{"formula": "alpha-Sr2CrO4", "sg": "I4/mmm", "case": "share: 40", "observed": "Sr2CrO4 (I4/mmm): band gap 0.3 eV (film, in-plane optical conductivity)", "xc": "HSE06 with 40% exact exchange", "HSE06 band gap with 40% exact exchange [eV]": 2.85}